DFT results

* CHf3N2Zr in R3m, rhombohedral, ε_[11-20] = +3%, uniaxial: v2-sregTM computed bandgap energy 0.00 eV
* LaN2OTa in Fmmm, orthorhombic, starting from the C2/m structure: HSE06 computed bandgap energy 1.60 eV [experiment: LaN2OTa (C2/m): band gap = 1.99 eV (powder, diffuse reflectance)]
* HgPb2Sr4 in R-3m, rhombohedral: HSE06 computed bandgap energy 0.32 eV
* Al2O5Ti in Pnnm, orthorhombic, (010)-plane biaxial strain: +3%: MGGAC computed bandgap energy 4.46 eV